Calculated properties

VRh6GaH2 (Fm-3m) / DFT (r2SCAN) / net moment: 0.00 μB/atom
La2MgTiO6 (lanthanum magnesium titanate) (R-3) / DFT (r2SCAN) / net moment: 0.00 μB/atom
Pt5Se8 (C2/m) / DFT (r2SCAN) / net moment: 0.00 μB/atom
Gd3Ni2 (R-3) / DFT (r2SCAN) (remark: the magnetic order is undecided) / net moment: 4.63 μB/atom; vs expt.: Gd3Ni2 (C2/m): net moment = 4.2 μB/atom (at 5 K, by magnetisation, on a polycrystal)
I (iodine) (P-1) / r2SCAN+D3 / net moment: 0.00 μB/atom
Nb4O5 (Cmmm) / DFT (r2SCAN) / net moment: 0.00 μB/atom
NaAlS2 (I-42d) / r2SCAN+rVV10 / net moment: 0.00 μB/atom
RbPb2Br5 (I4/mcm) / DFT-PBE / net moment: 0.00 μB/atom
ZnSn3S4 (R3m) / r2SCAN+rVV10 / net moment: 0.00 μB/atom
Cs2CoPdF6 (Fm-3m) / r2SCAN+U / net moment: 0.10 μB/atom
TaCoB3 (Cmcm) / DFT-PBE / net moment: 0.00 μB/atom
KPbCl5 (I4mm) / DFT (r2SCAN) / net moment: 0.00 μB/atom
Li3OsO4 (P2/c) / DFT (r2SCAN) / net moment: 0.38 μB/atom
CdMnCl4 (Fdd2) / r2SCAN+U / net moment: 0.00 μB/atom
Cs2HgS2 (I4/mmm) / DFT (r2SCAN) / net moment: 0.00 μB/atom
Li2ZnSiO4 (Pmn21) / DFT-PBE / net moment: 0.00 μB/atom
Cs3Rh2Cl9 (R3m) / DFT-PBE / net moment: 0.00 μB/atom
TaNiBe (Cmcm) / DFT (r2SCAN) / net moment: 0.25 μB/atom
Cs2PtO4 (I4/mmm) / r2SCAN+rVV10 / net moment: 0.00 μB/atom
SbSeI (antimony selenoiodide) (I41md) / DFT (r2SCAN) / net moment: 0.00 μB/atom
AgZn2InTe4 (I-42m) / HSEsol / net moment: 0.00 μB/atom
Mn2HfIn (Fm-3m) / DFT (r2SCAN) / net moment: 1.53 μB/atom
cubic perovskite lithium barium fluoride / r2SCAN+rVV10 / net moment: 0.00 μB/atom
marcasite-type sodium superoxide / hybrid DFT (HSE06) / net moment: 0.00 μB/atom